Comparing methods with experiment: volume

MgWO4 (P2/c)
- calculated, r2SCAN+rVV10: 12.05 Å³/atom
- calculated, r2SCAN meta-GGA: 12.17 Å³/atom
- lab: 11.00 Å³/atom (diffraction)
- lab: 10.98 Å³/atom (diffraction)

Pr8B7Cl7 (P-1)
- calculated, r2SCAN meta-GGA: 20.83 Å³/atom
- lab: 20.08 Å³/atom (diffraction)

Mo15S19 (P63/m)
- calculated, r2SCAN meta-GGA: 20.82 Å³/atom
- lab: 20.46 Å³/atom (diffraction)

Cs7Cu6F19 (P21/c)
- calculated, r2SCAN meta-GGA: 17.71 Å³/atom
- calculated, r2SCAN+U: 17.64 Å³/atom
- lab: 17.63 Å³/atom (diffraction)